Simulation summary

According to PBEsol, scheelite calcium tungstate has a V/N of 12.8 Å³/atom. When CaWO4 (I41/a) is measured, the volume is 13.04 Å³/atom (298 K, diffraction).

At the HSE06 level, Ba2TaSnO6 [Fm-3m] shows a bulk modulus of 143 GPa.